Crystal & Symmetry & Case & observed & Theory & Remark & Volume [Å³/atom] \\
\hline
Cd4BeS5 & I-4m2 & - & - & DFT-r2SCAN & - & 22.9 \\
Cd$_4$Se$_2$STe & Cm, monoclinic & - & - & PET-OMat-S (machine-learned potential) & - & 30.5 \\
Hf3NbCN2 & Imm2 & +0.5% uniaxial strain along [001] & - & DFT-PBEsol & - & 12.9 \\
Sc$_6$BC & P2/m, monoclinic & +0.8% isotropic strain within the (001) plane & - & PET-MAD-S 1.6 (machine-learned potential) & - & 20.7 \\
BiSe2 & P-1 & at 4 GPa & - & PET-OMat-S+D3(BJ) (machine-learned potential) & - & 25.3 \\
Cs2NaTiCl6 & Fm-3m & at 1.5 GPa & - & PET-OMat-S (machine-learned potential) & - & 27.5 \\
CaV2O6 & P4/mmm & - & - & SevenNet-l3i5 (machine-learned potential) & - & 11.8 \\
KAu$_2$PO$_4$ & I$\bar{4}$2m, tetragonal & - & - & DFT-r2SCAN & - & 14.5 \\
TaWIr3Co3 & Amm2 & at 20 GPa & - & DFT-r2SCAN & - & 12.6 \\
S & P42/mnm & - & S (Fddd): volume 25.76 Å³/atom (298 K, diffraction) & DFT (LDA) & - & 20.4 \\
lead iron tantalate (Pb$_2$FeTaO$_6$) & P4/mmm, tetragonal & - & - & rMS-RPBEl & not the ground state & 13.1 \\
Hf3Si4C2Ge5 & R3m & - & - & PET-OMAD-S (machine-learned potential) & - & 18.4 \\
C4Cl3CoO4Pb & R3 & - & - & HSE06+D3 & - & 21.4 \\
C$_6$H$_{16}$O$_{14}$ & P$\bar{1}$, triclinic & under 0.5 GPa pressure & C6H16O14 (P-1) at ambient pressure: volume 7.50 Å³/atom (295 K, diffraction) & HSE06+D3 & - & 7.1 \\
Al$_2$TeSe & Ima2, orthorhombic & - & - & PET-MAD-S 1.6 (machine-learned potential) & doubtful: it relaxed to a cell whose proportions differ from the given one's by over 8% & 26.9 \\
CdZn$_5$S$_5$Se & P3m1, trigonal & - & - & DFT-PBEsol & - & 20.6 \\
V$_2$PdHgS$_4$ & P312, trigonal & - & - & DFT-PBEsol & - & 16.3 \\
CaAl$_2$Sb & P4/mmm, tetragonal & - & - & optPBE-vdW & - & 23.4 \\
Nb$_2$CrFe$_3$ & P6$_3$/mmc, hexagonal & -1.2% axial strain in the [0001] direction & - & DFT-PBEsol & - & 12.6 \\
KLiHgAs & R3m & - & - & DFT (LDA) & - & 24.8 \\
SrB2PtO6 & R-3 & -3.6% biaxial strain in the (0001) plane & - & DFT (LDA) & - & 10.9 \\
Nb$_3$CrAl$_2$C$_2$ & P3m1, trigonal & - & - & PET-OMat-S (machine-learned potential) & - & 14.0 \\
Mg4As2N & I4/mmm & - & - & TM & - & 16.6 \\
CrTiN$_2$ & Cm, monoclinic & - & - & MACE-MPA-0 (machine-learned potential) & - & 8.9 \\